Within WC, MgCaNCl (No. 119) is found to have a formation energy of -1.4 eV atom⁻¹.
V<sub>2</sub>TiHfSi<sub>4</sub> (No. 47) was studied in PBEsol, where its lattice constant a equals 3.523 Å, its lattice constant b equals 4.288 Å, its length of lattice vector c equals 7.449 Å, its crystallographic density D<sub>x</sub> equals 6.502 g/cm³ and its mean nearest-neighbour (NN) spacing equals 2.518 Å.
RbCsH<sub>2</sub> (No. 123) was studied in PBE, where its cell volume per atom equals 31 Å^3/atom.
Within PBE, a 2D form of SnTaSe<sub>4</sub> is found to have a work function Φ of 5.3 eV.
Within PBEsol, HfZr<sub>3</sub>O<sub>8</sub> (No. 25) (-1.5% uniaxial strain along [100]) is found to have a lattice constant a of 3.525 Å, a lattice constant b of 7.219 Å, a length of lattice vector c of 5.172 Å, a crystallographic density D<sub>x</sub> of 7.319 g/cm³, a mean nearest-neighbour (NN) spacing of 2.064 Å and a shortest Hf nearest-neighbour distance of 2.049 Å.
Au<sub>4</sub>Cr (No. 87) (spins alternating (110) planes) was studied in PBE, where its D(E) averaged from about 0.4 eV below to about 0.4 eV above E<sub>F</sub> equals 0.451 states/eV per atom, its largest single-site spin moment (m<sub>max</sub>) equals 3.564 μ_B and its ΔE vs. ferromagnetic start equals -57.64 meV per Cr atom. As measured, Au4Cr (Au4X structure, I4/m) has an ordered moment of 3.2 μB (for Cr, literature magnetic measurement).
rock-salt TiN was studied in PBE, where its D(E) averaged from about 0.2 eV below to about 0.2 eV above E<sub>F</sub> equals 0.426 states/eV per atom and its mean Fermi speed equals 6.999 10⁵ m/s.
Within LDA, cubic Laves phase LuAl2 (Fd-3m) is found to have a formation energy of -0.5 eV atom⁻¹.
FeLiS<sub>2</sub>O<sub>8</sub> (No. 12) (at 4 GPa) was studied in PBEsol, where its largest single-site spin moment (m<sub>max</sub>) equals 3.781 μ_B. In the lab, FeLiS2O8 (P21/c) at ambient pressure shows an ordered moment of 4.33 μB (for Fe, 1.85 K, neutron powder diffraction).
A 2D form of CuO was studied in PBE, where its D(E) averaged from about 0.2 eV below to about 0.2 eV above E<sub>F</sub> equals 0.491 states/eV per atom.
RuBiO<sub>3</sub> (No. 161) was studied in PET-OMat-S (machine-learned potential), where its cell volume per atom equals 12 Å^3/atom.
Within RPBE, Pb2ZrTiO6 (Pmm2) (started as Pm) is found to have a calculated direct band gap of 2.361 eV.
Within rigid-ion Morse (force field), Zr<sub>2</sub>SrBaO<sub>6</sub> (No. 38) (+0.75% uniaxial strain along [010]) (remark: doubtful) is found to have an E(ε) − E(0) of 0.583 meV atom⁻¹ and a uniaxial normal stress (compression negative) of 1.707 GPa.
Within r²SCANh, TiHfPb<sub>2</sub>O<sub>6</sub> (No. 25) is found to have a calculated direct band gap of 3.495 eV.
Within rVV10, Zr<sub>2</sub>SeTe<sub>3</sub> (No. 156) (-1.2% uniaxial strain along [1-100]) is found to have a cell volume per atom of 30 Å^3/atom.
Within PBEsol, ZnCoO<sub>2</sub> (No. 156) (+1.2% biaxial strain in the (0001) plane) is found to have a strain component in the direction normal to (0001) of -1.293 %.